Simulation summary

At the LDA level, VTiCN in R3m shows a density of states within about 0.2 eV of the Fermi energy of 0.425 states/eV per atom and a ⟨vF⟩ of 4.235 10⁵ m/s.
At the rVV10 level, C9H9NO2 in P-1, triclinic shows a conduction-band effective mass of 1.43 mₑ.
At the PBEsol level, Zn2HgSe3 in P1, triclinic shows a formation energy of -0.39 eV/atom.
According to LDA, Nb4W2PtCu in R-3m, rhombohedral has a density of states within about 0.2 eV of the Fermi energy of 1.051 states/eV per atom.
According to r2SCAN, Mg2SnCdSe4 in C2/m (+0.75% biaxial strain in the (010) plane) has an elastic strain energy of 0.859 meV atom⁻¹ and an average in-plane stress (tensile positive) of 0.864 GPa.
According to r2SCAN, TiCr6Ge6 in P6/mmm, hexagonal has a volume of 13.5 Å³ per atom.
At the B1WC level, GeH3F2NOS in P-1, triclinic (0.5 GPa) shows a calculated minimum vertical band gap of 6.874 eV.
According to HISS, Mn2SiGe in P21, monoclinic has a net magnetization of 1.96 μB/atom. As measured, MnSi0.5Ge0.5 (alloy, B20 cubic chiral, P213) has a saturation moment per atom of 0.5 μB (high-field magnetization).
At the LDA level, Cu3In4Sn in P4mm, tetragonal (remark: doubtful) shows a density of states within about 0.2 eV of the Fermi energy of 0.350 states/eV per atom.
At the MACE-MPA-0 (machine-learned potential) level, Ag2ZnSnS3Te in Cm, monoclinic shows a Voigt–Reuss–Hill shear modulus of 13.44 GPa, a VRH Young's modulus of 36.52 GPa, a Poisson's ratio (Voigt–Reuss–Hill average) of 0.358, a longitudinal wave speed cL in a polycrystal of 3.473 km s⁻¹, an aggregate shear-wave velocity VS of 1.631 km s⁻¹ and a ΘD (elastic) of 185.4 K.
According to r2SCAN, AuCu2GeTe4 in Aem2, orthorhombic has a density of states within about 0.4 eV of the Fermi energy of 0.399 states/eV per atom and an energy relative to the I-42m ordering of 5.124 meV atom⁻¹.
According to r2SCAN, SrPd2GaAl in I-4m2, tetragonal has a density of states within about 0.2 eV of the Fermi energy of 0.470 states/eV per atom.
According to HSE06, MgZn3Po4 in P-43m, cubic has a formation energy of -0.48 eV/atom.
At the PBEsol level, BaSrCd2 in R3m (remark: without LO-TO splitting) shows a highest-frequency Γ mode without LO–TO splitting of 132 cm^-1.
According to r2SCAN+rVV10, Pb2SBr2 in R-3m, rhombohedral has a second-order elastic constant C13 of 15.07 GPa, a second-order elastic constant C33 of 27.54 GPa, a second-order elastic constant C44 of 10.13 GPa and a Poisson's ratio (Voigt–Reuss–Hill average) of 0.289.
According to PET-MAD-S 1.6 (machine-learned potential), hexagonal close-packed aluminium has a Voigt–Reuss–Hill shear modulus of 30.12 GPa, a VRH Young's modulus of 80.91 GPa, an energy per atom referenced to the Pm-3n structure of -61.05 meV atom⁻¹, a Poisson's ratio (Voigt–Reuss–Hill average) of 0.343, a longitudinal wave speed cL in a polycrystal of 6.714 km s⁻¹ and an aggregate shear-wave velocity VS of 3.280 km s⁻¹. In experiments on Al (A1 (fcc), Fm-3m), the shear modulus is 27.2 GPa (polycrystal). In experiments on Al (Fm-3m), the Young's modulus is 68.9 GPa (wire), the Poisson's ratio is 0.33 (>99.5% pure) and the transverse speed of sound is 3.12 km/s (by resonant ultrasound spectroscopy, on an annealed polycrystal). In experiments on Al (phase not stated), the longitudinal speed of sound is 6.42 km/s (298 K, orientation average).